compound	space group	case	functional	remark	result	measured
NaCl-type lutetium nitride	-	-	rev-vdW-DF2	-	cell volume per atom 13 Å3/atom	volume = 13.53 Å³/atom (diffraction)
Cd3Cu3S5Se	No. 8	-	PET-OMat-S (machine-learned potential)	without LO-TO splitting	maximum zone-center phonon frequency (no LO-TO splitting) 300 cm-1	-
Mn2CoPt	No. 123	-	DFT-PBEsol	-	lowest zone-centre optic mode frequency (negative when imaginary) 149.7 cm-1	-
Al3AsSb2	No. 156	-3% biaxial strain in the (10-10) plane	PET-OMAD-S (machine-learned potential)	-	lowest zone-centre optic mode frequency (negative when imaginary) 38.12 cm-1	-
SnGeSi6	No. 160	-	DFT (LDA)	-	formation enthalpy 0.1 eV per atom	-
zinc-blende AlP	F-43m	+0.8% biaxial strain in the (111) plane	WC	-	direction-averaged hole mass mh (harmonic mean) 0.336 m_0	-
W3VS8	No. 187	-2.25% biaxial strain in the (0001) plane, other dimensions held	DFT (LDA)	-	DOS near EF (about ±0.4 eV) 0.206 states/eV per atom	-
PbSb2Te4	No. 119	-	DFT-PBEsol	-	density ρ 6.845 g/cm3; nearest-neighbor distance averaged over all atoms 3.027 angstrom; unit-cell edge length a 6.152 angstrom; unit-cell edge length c 12.32 angstrom; mean Pb-site bond distance (CN = 6) 3.107 angstrom	-
NiFe	P4/nmm	+1% biaxial strain in the (110) plane	vdW-DF	-	net magnetization 1.6 μB/atom	unstrained Fe0.5Ni0.5 (alloy, Fm-3m): saturation moment per atom = 1.56 μB (single crystal, 300 K, disordered, volume magnetization)
KCoNiIn9	No. 187	-1.2% biaxial strain in the (10-10) plane	PET-MAD-S 1.6 (machine-learned potential)	-	cell volume per atom 23 Å3/atom	-
Zr2Ti2CoPt	No. 12	-1% biaxial strain in the (100) plane	DFT-PBEsol	-	longest Co–neighbour distance in the first coordination sphere 2.610 angstrom; strain along the (100) plane normal 1.056 %	-
InAl2As3	No. 156	-	GW (G₀W₀@LDA)	-	theoretical bandgap 1.4 eV	-
MgZn2O3	No. 156	at 16 GPa	rev-vdW-DF2	-	effective mass of electrons 0.23 m_0	-
Mo2S2SeTe	Pm	-	PBE+D3(BJ)	-	direction-averaged hole mass mh (harmonic mean) 3.111 m_0	-
silicon nitride	No. 220	on the lattice of Ge3N4	DFT-PBE	-	Hill-averaged shear modulus GH 128.3 GPa; isotropic Young's modulus in the Voigt–Reuss–Hill (VRH) scheme 280.8 GPa; elastic stiffness constant C11 241.7 GPa; elastic stiffness constant C12 51.90 GPa; elastic stiffness constant C44 157.1 GPa	unstrained Si3N4 (P63/m): Young's modulus = 310 GPa (ceramic, hot-pressed, >95% Si3N4); unstrained Si3N4 (phase not stated): shear modulus = 123 GPa (ceramic, hot-pressed)
sulvanite copper niobium sulfide	-	+2% uniaxial strain along [001], other dimensions held	DFT-PBEsol	-	nearest-neighbor distance averaged over all atoms 2.321 angstrom; distance from sulfur to the closest atom in its first coordination shell 2.305 angstrom; longest S–neighbour distance in the first coordination sphere 2.355 angstrom	-